Simulation summary

formula & symmetry & measured & method & V/N [Å³/atom] \\
\hline
wurtzite-stannite Cu2MgSiS4 & - & volume = 18.83 Å³/atom (293 K, diffraction) & DFT-r2SCAN & 18.7 \\
Eu2ZnGe2OS6 & P-421m & - & B3LYP & 24.1 \\